Computed values

compound  symmetry  system  measured  theory  remark  result
K₂GeF₆  P3̄m1, no. 164  -  -  HSE06 hybrid DFT  -  calculated band gap 8.63 eV
Mn₂OF₃  Imma, no. 74  -  -  r2SCAN+U  -  shear modulus 42 GPa; Young's modulus 113 GPa
Ag₂ZnSiS₄  I4̄, no. 82  -  Ag2ZnSiS4 (Pc): optical gap 3.28 eV (at an unstated temperature, by diffuse reflectance spectroscopy); Ag2ZnSiS4 (monoclinic, Pc): density 4.366 g/cm³ (calculated from X-ray cell)  HSE06+D3  -  calculated least direct gap 3.10 eV; density 4.51 g/cm³; energy above competing phases -21 meV/atom
Sr₂CuGa  R3m, no. 160  -  -  rev-vdW-DF2  -  calculated band gap 0.00 eV
BeAl2SiN4  I-42m  -  -  perturbation theory (r2SCAN)  -  electronic permittivity, as AMSET was given it 4.3
CaBiO₃  P2₁/c, no. 14  (101̄) surface  -  r2SCAN+rVV10  -  surface energy 1.04 J/m²
rutile GeO₂  P4₂/mnm, no. 136  -  volume 9.21 Å³/atom (diffraction)  r2SCAN+rVV10  -  volume 9.2 Å³ per atom
Sr₃(BO₃)₂  R3̄c, no. 167  (0001) surface  -  r2SCAN meta-GGA  -  surface energy 0.60 J/m²
Cd₂P₂O₇  P1̄, no. 2  (011) surface  -  r2SCAN meta-GGA  -  ionization energy 7.52 eV
TaNiP₂  Pnma, no. 62  -  -  r2SCAN meta-GGA  -  formation energy -0.75 eV per atom
zinc-blende MgSe  F-43m  -  -  r2SCAN meta-GGA  -  lattice thermal conductivity along a at 300 K by the Boltzmann equation in r2SCAN 26.86 W/(m K); lattice thermal conductivity along b at 300 K by the Boltzmann equation in r2SCAN 26.86 W/(m K); lattice thermal conductivity along c at 300 K by the Boltzmann equation in r2SCAN 26.86 W/(m K); free path beyond which half of the heat is carried at 300 K by the Boltzmann equation in r2SCAN 89.1 nm; mean lattice thermal conductivity with one isotope of each element at 300 K by the Boltzmann equation in r2SCAN 29.81 W/(m K); share of the heat-carrying phonons' scattering that is by four-phonon collisions at 300 K by the Boltzmann equation in r2SCAN 16.0 %
ZnInAsSe  R3m, no. 160  -  -  HSE06 hybrid DFT  -  complexity factor of the holes in HSE06 1.4; hole mass in HSE06, in the lightest direction 0.20 mₑ; hole mass in HSE06, in the heaviest direction 2.11 mₑ; least vertical distance from the holes' band to the next, near its edge, in HSE06 0.20 eV; assured complexity factor of the holes in HSE06 1.4; assured density-of-states mass of the holes in HSE06 0.35 mₑ
BaSr₂O₃  P3̄m1, no. 164  -  -  r2SCAN meta-GGA  -  lattice thermal conductivity along a at 300 K by the Boltzmann equation in r2SCAN 4.23 W/(m K); lattice thermal conductivity along b at 300 K by the Boltzmann equation in r2SCAN 4.23 W/(m K); lattice thermal conductivity along c at 300 K by the Boltzmann equation in r2SCAN 4.15 W/(m K); free path beyond which half of the heat is carried at 300 K by the Boltzmann equation in r2SCAN 19.2 nm; mean lattice thermal conductivity with one isotope of each element at 300 K by the Boltzmann equation in r2SCAN 4.22 W/(m K); share of the heat-carrying phonons' scattering that is by four-phonon collisions at 300 K by the Boltzmann equation in r2SCAN 10.5 %
VZnAl₂  I4/mmm, no. 139  -  -  r2SCAN meta-GGA  -  largest atomic moment 1.00 μB; magnetisation 0.19 T; size of the spin polarisation at Fermi level 80 %; lead of parallel spins over the best other order 24 meV per magnetic atom
TlYTe₄  P4/nbm, no. 125  -  -  HSE06 hybrid DFT  -  calculated least direct gap 1.62 eV
Zr₄CN₃  R3̄m, no. 166  -  -  Meep, on r2SCAN  -  wire-grid extinction ratio at 248 nm 37.3 dB; wire-grid transmittance at 248 nm 42 %
Na2Sn2Se5  Pbca  (100) surface  -  r2SCAN meta-GGA  -  ionization energy 5.55 eV
ScHf₄TaGe₄  Pm, no. 6  -  -  r2SCAN meta-GGA  -  formation energy -0.72 eV per atom
Li₅BiS₄  P2/m, no. 10  -  -  HSE06 hybrid DFT  -  calculated band gap 2.82 eV
Y₂B₄C  Pbam, no. 55  (401) surface  -  r2SCAN meta-GGA  -  work function 2.90 eV
Ga₃Te  R3̄m, no. 166  -  -  r2SCAN+rVV10  -  density 6.35 g/cm³; energy above competing phases 202 meV/atom; cohesive energy 2.91 eV/atom; states at Fermi level 0.38 per eV per atom
Sc₄TiN₅  C2/m, no. 12  spin-orbit: if heavy  -  linear response in r2SCAN  -  electron-phonon coupling λ 0.29
MgCdTe₂  P4̄m2, no. 115  -  -  HSE06 with spin-orbit coupling  -  excess of the least direct gap over the band gap by HSE06 with spin-orbit coupling 0.00 eV; narrowing of HSE06's band gap by spin-orbit coupling 0.29 eV
Ga2VO4  Imma  -  -  HSE06 hybrid DFT  -  free path beyond which half of the heat is carried at 300 K by the Boltzmann equation in HSE06 127.1 nm; share of the heat-carrying phonons' scattering that is by four-phonon collisions at 300 K by the Boltzmann equation in HSE06 3.0 %
Fe₂Co₄GaSi  P4/mmm, no. 123  (100) surface  -  r2SCAN meta-GGA  -  surface energy 2.37 J/m²
Sc5HfN4  C2/m  -  -  r2SCAN meta-GGA  -  shear modulus 109 GPa; Young's modulus 264 GPa
Al2Te3  Cc  -  -  HSE06 hybrid DFT  -  volume 32.6 Å³ per atom
Mg₂Cd₂TeSe₃  P4̄m2, no. 115  -  -  r2SCAN+rVV10  -  shear modulus 15 GPa; Young's modulus 41 GPa
Sr-celsian (SrAl₂Si₂O₈)  C2/c, no. 15  -  -  r2SCAN+rVV10  -  magnetic moment 0.00 μB per atom
Ba2Ag2Te3  C2/m  temperature: 300  -  Boltzmann equation in the hybrid HSE06  -  mean lattice thermal conductivity at 300 K by the Boltzmann equation in HSE06 0.51 W/(m K); lattice thermal conductivity in its worst direction at 300 K by the Boltzmann equation in HSE06 0.42 W/(m K); ratio of the best direction's lattice thermal conductivity to the worst's at 300 K by the Boltzmann equation in HSE06 1.49; mean width of the phonons, as a share of their frequency, at 300 K by the Boltzmann equation in HSE06 7.23 %; share of the lattice thermal conductivity that is tunnelling between modes at 300 K by the Boltzmann equation in HSE06 27.48 %
Y₅Co₁₉P₁₂  P6̄2m, no. 189  (0001) surface  -  r2SCAN meta-GGA  -  surface energy 1.94 J/m²
Al9Si2O16(BO3)  Pmn21  -  -  r2SCAN0  without LO-TO splitting  highest zone-center phonon 1384 cm⁻¹